| compound | symmetry | system | theory | formation energy [eV/atom] | experimental value |
|---|---|---|---|---|---|
| PdLaP | No. 194 | - | DFT (r2SCAN) | -1.44 | - |
| MoZrK2N4 | No. 82 | - | DFT (r2SCAN) | -0.92 | - |
| Cu6Y2Lu7 | No. 139 | - | DFT (r2SCAN) | -0.20 | - |
| PtLi2Se3 | No. 12 | - | r²SCAN+rVV10 | -0.84 | - |
| BeCu2F6 | No. 14 | - | r²SCAN+rVV10 | -2.34 | - |
| PdBaSi | No. 198 | - | DFT (r2SCAN) | -0.80 | - |
| Rh6SrSiSb3 | No. 187 | - | DFT (r2SCAN) | -0.69 | - |
| TaSm3O7 | No. 40 | - | DFT (PBEsol) | -3.40 | - |
| NbTl3O4 | No. 147 | - | DFT (r2SCAN) | -1.71 | - |
| TiIr5PtSn | P4/mmm | - | DFT (r2SCAN) | -0.47 | - |
| ScBr2O4(ClO2) | C2 | - | DFT (r2SCAN) | -0.67 | - |
| InNi2Zr2 | No. 127 | - | DFT (PBEsol) | -0.55 | - |
| Nd2MgPtO6 | P21/c | - | DFT (r2SCAN) | -2.71 | - |
| Pd2MgLiSb2 | No. 115 | - | DFT (PBE) | -0.58 | - |
| Zn2NiLi | No. 225 | - | DFT (r2SCAN) | -0.23 | - |
| Al5Ni3Mo4B4 | No. 47 | - | DFT (PBEsol) | -0.54 | - |
| HgPb2Br6 | No. 12 | - | optB86b-vdW | -0.73 | - |
| Ga2S3 (gallium(III) sulfide) | No. 12 | non-spin-polarized | r²SCAN+rVV10 | -0.74 | Ga2S3 (Cc): formation enthalpy -516.3 kJ/mol, or -1.07 eV/atom (298 K) |
| MgLi2Cl4 | No. 33 | - | DFT (r2SCAN) | -2.06 | - |
| NaBiF6 | R-3 | - | DFT (r2SCAN) | -2.34 | - |
| PbSnI4 | C2/m | - | HSE06+D3 | -0.59 | - |
| TlIrRb2H6 | No. 225 | - | r²SCAN+rVV10 | -0.31 | - |
| BrF3 (bromine trifluoride) | No. 19 | - | r²SCAN+rVV10 | -0.96 | - |
| Sn3In5 | No. 51 | - | DFT (r2SCAN) | 0.04 | - |
| Cs2Ag2Cd | R-3m | - | DFT (r2SCAN) | -0.04 | - |
| NpS3 (neptunium trisulfide) | No. 11 | - | DFT (r2SCAN) | -1.45 | - |
| Hg2Zn2S3O12 | No. 5 | non-spin-polarized | r²SCAN+rVV10 | -1.40 | - |
| Ni2NaK3O8 | No. 164 | - | r²SCAN+U | -0.82 | - |
| Cr2ZnHgO8 | No. 12 | - | r²SCAN+rVV10 | -1.58 | - |
| CsGaTeSe | C2/m | - | r²SCAN+rVV10 | -1.01 | - |
| β-SrSi2 | I41/amd | - | DFT (r2SCAN) | -0.41 | formation enthalpy -120.9 kJ/mol, or -0.4177 eV/atom (298 K, Knudsen effusion mass spectrometry and weight loss) |
| MoV3H4 | No. 12 | - | DFT (r2SCAN) | -0.14 | - |